Calculated properties

Q: What does PBEsol give for platinum-site cobalt in half-Heusler TiPtGe [F-43m, No. 216] (1-in-8 replacement) (remark: doubtful)?
A: The net μ_spin per cell is 0.045 μB and the maximum local spin moment is 0.004 μB.

Task: estimate the r²SCAN result for a (11-20)-oriented surface of PbSi9 [R3m, No. 160] (t_film = 7.9 Å).
Answer: vacuum work function 4.69 eV

Task: estimate the optB88-vdW result for a (3 1 1)-oriented surface of Pd [Fm-3m, No. 225] (t_film = 10.5 Å).
Answer: near-Fermi-level density of states (DOS, window half-width ≈ 0.2 eV) 2.065 states/eV per atom

Task: estimate the PBEsol result for gallium-site silicon in zincblende GaN [F-43m, No. 216] (1-in-16 replacement).
Answer: substitutional energy -0.09 eV

Q: What does revTPSS give for a (11-20)-oriented surface of Cd2PI [P3m1, No. 156] (t_film = 6.5 Å)?
A: The electron affinity (EA) is 3.61 eV.

Q: What does PBEsol+D3(BJ) give for the (010) surface of HgZn3S4 [Cm] (9.6 Å film) (remark: doubtful: it includes the strain energy of another functional's geometry)?
A: The surface energy is 0.70 J/m2.

Q: What does PBE+D3(BJ) give for cadmium-site gallium in H2CdO2 [P-3m1, No. 164] (1-in-9 replacement)?
A: The lattice constant a is 3.528 Å, the length of lattice vector c is 4.633 Å, the average distance from the dopant site to its 6 nearest neighbors is 2.036 Å and the volumetric strain based on volume per atom is -0.305 %.

Q: What does PBEsol give for In2GaAs3 [Imm2, No. 44]?
A: The formation energy from the elements is -0.22 eV/atom.

Q: What does PBEsol+D3(BJ) give for a (0 0 1)-oriented surface of Sr2CuO3 [Immm, No. 71] (t_film = 6.3 Å)?
A: The vacuum work function is 2.17 eV.

Task: estimate the PBE result for a (11-20)-oriented surface of ordered InAs0.5Sb0.5 [P3m1, No. 156] (t_film = 9.0 Å).
Answer: ionisation energy 4.90 eV

Task: estimate the r²SCAN result for the (001) surface of MoCrSi2 [P21] (9.4 Å film).
Answer: surface energy 2.27 J/m2

Task: estimate the revPBE result for SiS2 [Pa-3, No. 205].
Answer: cell volume per atom 16.4 A^3/atom
When SiS2 (I-42d) is measured, the volume is 21.34 Å³/atom (diffraction).

Q: What does PBE give for barium-site yttrium in BaTi2As2O [P4/mmm, No. 123] (1-in-4 replacement)?
A: The near-Fermi-level density of states (DOS, window half-width ≈ 0.4 eV) is 0.634 states/eV per atom.

Q: What does r²SCAN give for ordered AlP0.25Sb0.5As0.25 [Pmm2, No. 25]?
A: The cell volume per atom is 25.4 A^3/atom.

Q: What does r2SCAN+D3(BJ) give for ordered Hf0.75Zr0.25S1.25Se0.75 [Pm, No. 6]?
A: The lattice constant a is 8.707 Å, the lattice parameter b is 3.678 Å, the length of lattice vector c is 8.809 Å, the density is 6.037 g/cm³, the average nearest-neighbour interatomic distance is 2.568 Å and the angle β between the conventional lattice vectors a and c is 93.22 degrees.

Q: What does PBE give for the (010) surface of Ga3P2As [Imm2] (17.8 Å film)?
A: The surface energy is 0.74 J/m2.